Calculated properties

Task: estimate the DFT (LDA) result for rhombohedral Ni₃Au [R-3m] ([1-100]–[11-20] shear strain: +1.5%).
Answer: calculated E_g 0.0 eV

Q: What does DFT (r2SCAN) give for hexagonal TaNbN₂ [P-6m2] (-2.4% isotropic strain within the (0001) plane)?
A: The calculated E_g is 0.0 eV.

Q: What does DFT-PBEsol give for monoclinic FeCo₂Pt [P2/m] ([010]–[100] shear strain: +2.25%)?
A: The calculated E_g is 0.0 eV.

Task: estimate the HSE06@PBE result for rhombohedral cadmium metastannate [R32].
Answer: calculated E_g 1.8 eV
Experimentally, CdSnO3 (perovskite) has a band gap of 3.0 eV.

Task: estimate the DFT-PBEsol result for wurtzite ZnS [P63mc] (started as wurtzite).
Answer: calculated E_g 1.9 eV
When ZnS (P63mc) is measured, the band gap is 3.91 eV (2H, 2 K, gap at Gamma).

Task: estimate the DFT-PBE result for spinel MgRh₂O₄.
Answer: calculated E_g 1.2 eV

Q: What does DFT (r2SCAN) give for Cu2InGaO4 [P-3m1]?
A: The calculated E_g is 0.6 eV.

Task: estimate the DFT-PBEsol result for monoclinic Pt₂Ni₂SiGe₃ [Pm] (+3.6% [010] uniaxial strain).
Answer: calculated E_g 0.0 eV

Q: What does PW91 give for Sc2InN3 [P-3m1]?
A: The calculated E_g is 1.0 eV.

Task: estimate the GW (G0W0@PBE) result for tetragonal SnPb₃O₄ [I4mm] (-1.2% isotropic strain within the (001) plane).
Answer: calculated E_g 1.2 eV

Task: estimate the DFT (LDA) result for orthorhombic Sn₈S₇Se [Fmm2].
Answer: calculated E_g 0.3 eV

Task: estimate the hybrid DFT (HSE06) result for LiNbO3-type ZnTiO3 [R3c].
Answer: calculated E_g 4.5 eV
In experiments on ZnTiO3 (R-3), the band gap is 3.1 eV.

Q: What does rVV10 give for tetragonal SnMgO₂ [P4mm]?
A: The calculated E_g is 1.5 eV.

Q: What does DFT-PBEsol give for orthorhombic Mo₂Ru₃Ag₃ [Amm2] ([001]–[010] shear strain: +3.6%)?
A: The calculated E_g is 0.0 eV.

Q: What does DFT (LDA) give for hexagonal CuSn [P6/mmm] (+1.2% isotropic strain within the (0001) plane)?
A: The calculated E_g is 0.0 eV.

Q: What does AM05 give for orthorhombic Ba₂SrSn₃O₉ [Cmmm]?
A: The calculated E_g is 0.9 eV.

Q: What does DFT-PBE give for orthorhombic Fe₃Pt₂Ni₃ [Pmmm] (-1% isotropic strain within the (010) plane)?
A: The calculated E_g is 0.0 eV.

Q: What does WC give for rock-salt lanthanum monotelluride (-1.5% isotropic strain within the (110) plane)?
A: The calculated E_g is 0.0 eV.
Experimentally, unstrained LaTe (NaCl type, Fm-3m) has a band gap of 0 eV (a metal, no gap).

Q: What does DFT (r2SCAN) give for Ru2FeV [Fm-3m]?
A: The calculated E_g is 0.0 eV.

Q: What does RPBE give for orthorhombic HfWO₅ [Pmn2₁] (-1.5% strain along [100], no Poisson relaxation)?
A: The calculated E_g is 1.0 eV.

Task: estimate the DFT-PBEsol result for Zr4InAlC2 [P-6m2] (on the lattice of Zr4CdAlC2).
Answer: calculated E_g 0.0 eV

Q: What does DFT (LDA) give for Ta2Si3C4Ge [P3m1]?
A: The calculated E_g is 0.0 eV.

Q: What does HSE06@PBE give for beta-NaS [P63/mmc] (+0.5% biaxial strain in the (0001) plane)?
A: The calculated E_g is 2.4 eV.

Task: estimate the DFT-PBEsol result for TaNb5As2P4 [Imm2] (+1% biaxial strain in the (001) plane, other dimensions held).
Answer: calculated E_g 0.0 eV

Task: estimate the SCAN result for Au2CuAl [P-6m2] (at 4 GPa).
Answer: calculated E_g 0.0 eV

Task: estimate the PW91 result for orthorhombic Mg₂ZrGeO₆ [Pmm2].
Answer: calculated E_g 2.5 eV

Task: estimate the DFT (LDA) result for monoclinic TiVWGe₆ [P2].
Answer: calculated E_g 0.0 eV

Task: estimate the HSE06@PBE result for an isolated sheet of Ga₂SeS.
Answer: calculated E_g 3.2 eV

Task: estimate the HSEsol result for PbSnO3 [Pm-3m] (on the lattice of PbTiO3).
Answer: calculated E_g 3.9 eV
Measurements on unstrained PbSnO3 (Fd-3m) find a band gap of 2.8 eV (powder, UV-vis diffuse reflectance).

Q: What does DFT (LDA) give for CoAuAg2 [Pmm2] (spins alternating (001) planes)?
A: The calculated E_g is 0.0 eV.

Task: estimate the hybrid DFT (HSE06) result for trigonal In₃Al₃PAs₅ [P3m1].
Answer: calculated E_g 1.5 eV

Q: What does DFT-PBEsol give for rhombohedral GeSi₅N₈ [R-3m] (under an applied pressure of 12 GPa)?
A: The calculated E_g is 2.5 eV.